[DFT-PBEsol] InIr2Ti [I4/mmm, no. 139], point defect Hf_{Ti}, doped with 12.5% hafnium: density of states within about 0.4 eV of the Fermi energy = 0.311 states/eV per atom
[DFT-r2SCAN] WNbTiN3 [P-6, no. 174], neutral point defect O_{i}, pure-element reservoirs, 36-atom supercell: formation energy = 4.26 eV
[DFT-HSE06] WUB4 [Cmmm, no. 65] (remark: doubtful): magnetic moment = 0.28 μ_B/atom
[DFT-HSE06] GdCrO4, (110) film, about 10 Å thick, with Se for the outermost O (remark: doubtful): E_vac − E_F = 5.81 eV
[vdW-DF3-opt1] GaAlHgTe2Se2 [P1, no. 1] (remark: doubtful): hole effective mass m_h* harmonically averaged over directions = 0.260 m0
[DFT-PBEsol] ZnV2N (11-20) [R-3m, no. 166], t_film = 5.7 Å: γ_surf = 2.58 J/m^2
[DFT-PBEsol] stannite-type CuMn2InSe4 [I-42m], neutral Mn vacancy, 32-atom cell: total spin moment m_s of the cell = 3 Bohr magnetons, largest on-site spin moment = 4.060 Bohr magnetons
[DFT-r2SCAN] strontium orthogermanate (Sr2GeO4) [Ama2, no. 40], point defect La_{Sr} (15-fold site), 1/8 substitution: total spin moment m_s of the cell = 1 Bohr magnetons, largest on-site spin moment = 0.173 Bohr magnetons
[PET-OMat-S (machine-learned potential)] ordered MgHfSb0.5As0.5 [Cmcm, no. 63]: arithmetic mean of the Voigt and Reuss shear moduli = 31.73 GPa, modulus of elasticity (Hill average) = 82.38 GPa, maximum phonon frequency at Γ (simulation cell) = 276.2 cm⁻¹, ΔH_mix relative to MgHfSb (I4/mmm) and MgHfAs (I4/mmm) = 21.46 meV/atom, VRH Poisson's ratio = 0.298, polycrystalline longitudinal elastic wave velocity v_l = 3.806 km s⁻¹
[r²SCAN+D3(BJ)-ATM] TaWS3Se [Cm], Sb substituting for Ta, 16.7% Sb: density of states within about 0.4 eV of the Fermi energy = 0.292 states/eV per atom
[DFT-PBEsol] Pt3Mo [I4/mmm, no. 139], neutral point defect V_{Pt} (site 2 of 2), calculated in a cell of 36 atoms: density of states within about 0.4 eV of the Fermi energy = 0.787 states/eV per atom
[DFT-HSE06] TiZr2Si2 (100) [P4/mbm, no. 127], t_film = 6.8 Å: E_vac − E_F = 3.46 eV
[DFT-r2SCAN] TiNi7 [P-6m2], neutral Ti-on-Ni antisite (site 1 of 3), 24-atom cell: density of states within about 0.4 eV of the Fermi energy = 0.981 states/eV per atom, electron spin polarization in an energy window around E_F = -41.01 %, total spin moment m_s of the cell = 4.622 Bohr magnetons, largest on-site spin moment = 0.775 Bohr magnetons
[DFT-r2SCAN] strontium monoaluminate (SrAl2O4) [C2, no. 5]: calculated energy gap = 4.86 eV; vs experimental value: SrAl2O4 (P21): optical gap = 6.5 eV (onset of fundamental absorption in VUV spectra)
[DFT (LDA)] ordered Cs0.6Li0.4Br [Cm, no. 8], point defect I_{Br} (3-fold site), 1/15 substitution (remark: doubtful: it includes the strain energy of another functional's geometry): substitution energy = 0.65 eV
[PET-MAD-S 1.6 (machine-learned potential)] In2AuSc3 [P4/mmm, no. 123]: volume per atom = 21.4 Å^3/atom
[MS0] AlAg6 (11-20) [R-3, no. 148], t_film = 11.3 Å: density of states within about 0.2 eV of the Fermi energy = 0.311 states/eV per atom
[DFT-PBEsol] RbFrSb3 [Fmmm, no. 69], point defect Si_{Sb} (site 1 of 2), 1/18 substitution (remark: doubtful: the moment doesn't fit the electron count, so bands are partly filled on this k-mesh): total spin moment m_s of the cell = 0.705 Bohr magnetons, largest on-site spin moment = 0.090 Bohr magnetons
[DFT-r2SCAN] AlCuNiIr (110) [F-43m, no. 216], t_film = 6.2 Å (remark: doubtful: the cell's symmetry or starting geometry may have kept it from a lower structure): E_vac − E_F = 5.01 eV
[TM] CuBaSi (11-20) [P-6m2, no. 187], t_film = 12.3 Å: E_vac − E_F = 2.88 eV
[DFT-PBEsol] silver tetracyanoborate (AgBC4N4) [P-43m, no. 215]: volume per atom = 18.4 Å^3/atom
[DFT-r2SCAN] Zn5CdTe6 [Cm, no. 8]: formation energy = -0.55 eV atom⁻¹
[DFT-r2SCAN] Pt3Mn (0001) [P6_3/mmc, no. 194], t_film = 4.5 Å: ⟨d_NN⟩ = 2.717 Å, slab thickness between the outermost nuclei = 2.335 Å, closest atom–atom distance = 2.703 Å
[mBEEF] IrBa2O6 (110) [Fm-3m, no. 225], t_film = 11.4 Å: E_vac − E_F = 5.58 eV
[DFT-r2SCAN] La4SnSb2 [I-42d], Ga substituting for Sn, 1 in 4: density of states within about 0.4 eV of the Fermi energy = 0.850 states/eV per atom
[DFT (LDA)] In8N3Sb5 [Cm, no. 8]: density of states within about 0.4 eV of the Fermi energy = 0.241 states/eV per atom
[DFT-HSE06] Al6Rh4CoPt [Amm2, no. 38]: density of states within about 0.4 eV of the Fermi energy = 0.231 states/eV per atom
[DFT-PBEsol] Al2C [P-3m1]: density of states within about 0.2 eV of the Fermi energy = 0.149 states/eV per atom
[DFT-HSE06] Ca3BPO3 [P63/mmc]: calculated widest band gap in the vicinity of the Fermi level = 3.295 eV, calculated HOMO-LUMO energy gap ΔE_HL = 3.295 eV
[DFT-r2SCAN] GaInNAs (010) [Cm, no. 8], t_film = 5.5 Å: γ_surf = 0.48 J/m^2
[DFT-r2SCAN] Ge11Si [P31m, no. 157], neutral point defect Li_{i}, calculated in a cell of 72 atoms: calculated HOMO-LUMO energy gap ΔE_HL = 0.000 eV
[vdW-DF-cx] Co2AsO4Cl [P21/m], Mo substituting for As, 1 in 4: total spin moment m_s of the cell = 23 Bohr magnetons, largest on-site spin moment = 2.512 Bohr magnetons